Simulation summary

Within r²SCAN, C4MoSi3 in No. 156 is found to have a lowest optical phonon frequency at Γ (imaginary shown as negative) of 95.41 cm⁻¹.
Within GGA-PBEsol, a 2D sheet of Ge3S2SeTe3 (lattice parameters set to Sn3S2Te3Se values) (remark: doubtful) is found to have a density of states N(E) averaged over approximately EF ± 0.2 eV of 0.262 states/eV per atom.
C2NbSi in No. 6 (biaxially strained by +2.4% in the (001) plane) was studied in r²SCAN, where its density of states N(E) averaged over approximately EF ± 0.4 eV equals 0.305 states/eV per atom, its E_strain equals 13.21 meV/atom and its average of the two in-plane principal stresses (tension taken as positive) equals 7.359 GPa.
Within GGA-PBEsol, In2Ga4P5As in Cm (-2.4% uniaxial strain along [100]) is found to have a maximum first-shell Ga–neighbour separation r_max of 2.414 Å and an average strain perpendicular to the loading direction of 0.613 %.
B5GaN3P3 in No. 156 (P = 3 GPa) was studied in GFN1-xTB (tight binding), where its cell volume per atom equals 9.9 Å^3/atom.
In experiments on Fe3Sn (P63/mmc), the net moment is 1.7 μB/atom (at 2 K, by SQUID magnetometry, on a single crystal). D019 Fe3Sn in No. 194 was studied in LDA, where its net magnetic moment μ equals 1.64 μB/atom.
HfZrSe4 in P-3m1 (+3.6% shear strain between [1-100] and [11-20]) was studied in LDA, where its E_strain equals 4.315 meV/atom and its shear stress equals 1.679 GPa.
Within GGA-PBEsol, Cr6PSb5 in R32 is found to have a theoretical density of 7.274 g/cm³, an average nearest-neighbour interatomic distance of 2.469 Å, a cell parameter a of 6.614 Å, a c-axis length of 17.20 Å and a Sb-site bond length averaged over the 6 nearest neighbours of 2.696 Å.
Within PBE+U, CsF7Rb2V in No. 127 is found to have an E_f of -3.13 eV/atom.
Al2NP in No. 156 was studied in GGA-PBE (remark: doubtful), where its G_VRH equals 53.79 GPa, its modulus of elasticity (Hill average) equals 139.0 GPa, its single-crystal elastic constant C11 equals 175.6 GPa, its single-crystal elastic constant C12 equals 76.97 GPa, its single-crystal elastic constant C13 equals 66.89 GPa and its single-crystal elastic constant C33 equals 235.9 GPa.
Within MACE-MPA-0+D3(BJ) (machine-learned potential), AsP2Sb in No. 1 (sheared by +2.25% between the [010] and [100] axes) is found to have an E_strain of 1.770 meV/atom and a shear stress of 1.173 GPa.
Within LDA, AgAu3O2 in R-3m is found to have a calculated E_gap of 0.74 eV.
Within PET-MAD-S 1.6 (machine-learned potential), Ga4PAs2Sb in Amm2 (+1% uniaxial strain along [010]) is found to have a cell volume per atom of 23.8 Å^3/atom.
NbO5V in No. 8 (P = 12 GPa) was studied in GGA-PBEsol, where its CBM effective mass equals 1.00 m₀.
Within LDA, double perovskite La2MgO6Ti (sheared by +1.5% between the [010] and [100] axes) (remark: doubtful) is found to have a hole conductivity effective mass (directional harmonic mean) of 1.153 m₀.
Within LDA, GeNi3PtSi3 in No. 6 is found to have a calculated E_gap of 0.00 eV.
As measured, CoSbTi (half-Heusler, F-43m) at ambient pressure has a highest zone-centre phonon of 264 cm⁻¹ (300 K, Raman spectroscopy). Within rev-vdW-DF2, half-Heusler CoSbTi (P = 6 GPa) (remark: without LO-TO splitting) is found to have a highest optical phonon frequency at Γ of 271 cm⁻¹.
Within PBE+D3(BJ), ZrSnS4 in P2/m is found to have a lowest optical phonon frequency at Γ (imaginary shown as negative) of 38.33 cm⁻¹.
Cd4Fe4CO in Pmmm was studied in GGA-PBEsol, where its theoretical density equals 7.581 g/cm³, its average nearest-neighbour interatomic distance equals 2.255 Å, its cell parameter a equals 4.061 Å, its unit cell dimension b equals 4.113 Å, its c-axis length equals 9.194 Å and its Cd-site bond length averaged over the 2 nearest neighbours equals 2.171 Å.
BiKO2 in No. 166 (P = 7.5 GPa) was studied in r2SCAN+D3(BJ) (remark: doubtful), where its hole conductivity effective mass (directional harmonic mean) equals 1.998 m₀.
O2SnZn in No. 11 was studied in HSE06@PBE, where its calculated direct band gap equals 2.190 eV.
Within GFN1-xTB (tight binding), a 2D sheet of SSeW (both in-plane lattice constants changed by +1.6%) is found to have an E_strain of 6.179 meV/atom and an average in-plane stress σ2D (+ tensile, − compressive) of 1.965 N/m.
HfO6Pb2Ti in No. 25 was studied in GGA-PBE, where its cell volume per atom equals 13.8 Å^3/atom.
Experiment gives unstrained SiC (24-layer polytype, R3m) a volume of 10.37 Å³/atom (diffraction). 24R-SiC in R3m (+3% biaxial strain in the (0001) plane) was studied in MACE-MPA-0 (machine-learned potential), where its cell volume per atom equals 11.1 Å^3/atom.